First-principles data

We ran PET-MAD-S 1.6+D3(BJ) (machine-learned potential) on monoclinic Ga₄AlAs₅ (space group Cm, no. 8) (uniaxial strain ∥ [010]: -1%) and found that its average volume per atom is 22.4 Å^3/atom.

We ran RPBE on MoNbN2 (space group P4/mmm) and found that its average volume per atom is 10.7 Å^3/atom.

We ran DFT (PBE) on MnP-type PtGe (space group Pnma, no. 62) and found that its average volume per atom is 16.9 Å^3/atom. Measurements on PtGe (Pnma) find a volume of 16.08 Å³/atom (diffraction).

We ran DFT (PBE) on tetragonal PbSn (space group I4̄m2, no. 119) and found that its average volume per atom is 30.9 Å^3/atom.

We ran PBE+D3(BJ) on monoclinic Pt₂S₂SeTe (space group Cm, no. 8) and found that its average volume per atom is 19.7 Å^3/atom.

When Ni3Al (space group Fm-3m) (at 12 GPa) is calculated with DFT (PBEsol), the average volume per atom is 10.4 Å^3/atom.

We ran PET-OMat-S+D3(BJ) (machine-learned potential) on tetragonal ZrTiO₄ (space group I4̄m2, no. 119) (biaxially strained by +1% in the (001) plane) and found that its average volume per atom is 13.0 Å^3/atom.

We ran MACE-MPA-0 (machine-learned potential) on cubic Zn₂C (space group Fm3̄m, no. 225) and found that its average volume per atom is 12.0 Å^3/atom.

When GeSb2Se2Te2 (space group R3m) (+1% uniaxial strain along [11-20]) is calculated with rev-vdW-DF2, the average volume per atom is 28.6 Å^3/atom.

We ran DFT (PBEsol) on TiMnO4 (space group Cmmm) and found that its average volume per atom is 9.8 Å^3/atom.

When orthorhombic LuCrO₃ is calculated with SevenNet-l3i5 (machine-learned potential) (remark: not the ground state), the average volume per atom is 11.0 Å^3/atom.

When orthorhombic Zr₂CSi (space group Pmc2₁, no. 26) is calculated with DFT (PBEsol), the average volume per atom is 14.3 Å^3/atom.

When Ta3Al5 (space group Pmmm) (-1.2% biaxial strain in the (010) plane) is calculated with MACE-MPA-0 (machine-learned potential), the average volume per atom is 16.1 Å^3/atom.

We ran PET-MAD-S 1.6 (machine-learned potential) on tetragonal Au₂CuIn (space group P4/mmm, no. 123) (biaxially strained by +2% in the (001) plane) and found that its average volume per atom is 17.1 Å^3/atom.

We ran DFT (PBEsol) on orthorhombic Se₂MoO₉ (space group Cmmm, no. 65) (at p = 6 GPa) and found that its average volume per atom is 12.5 Å^3/atom.

We ran DFT (PBEsol) on trigonal InF₃ (space group P3̄m1, no. 164) (remark: doubtful) and found that its average volume per atom is 12.9 Å^3/atom. Experimentally, InF3 (R-3c) has a volume of 15.19 Å³/atom (diffraction).